When GaP (F-43m) is measured, the volume is 20.24 Å³/atom (diffraction). Within PBE, rhombohedral gallium phosphide [#166] is found to have a volume per atom of 21.0 A^3/atom. Within PBE, cubic dititanium carbide (+3% biaxial strain in the (001) plane) is found to have a volume per atom of 13.8 A^3/atom. Within MACE-MPA-0 (machine-learned potential), hexagonal ordered Co2Ge0.5Si0.5 [#187] is found to have a volume per atom of 11.3 A^3/atom. Experimentally, unstrained GeO2 (P42/mnm) has a volume of 9.22 Å³/atom (diffraction). orthorhombic germanium dioxide [#20] (+1% biaxial strain in the (001) plane) was studied in PET-MAD-S 1.6 (machine-learned potential), where its volume per atom equals 16.4 A^3/atom.